We ran LDA on a 2D slab of α-GeSe (Pnma, No. 62) (N = 2 layers) and found that its conduction band minimum below the vacuum level is 3.8 eV. When GeSe (Pnma) is measured, the electron affinity is 4.27 eV (ionisation energy less the band gap).

When the (110) face of PbCl2 (Fm-3m, No. 225) (film thickness 12.2 Å) is calculated with RPBE, the conduction band minimum below the vacuum level is 3.0 eV.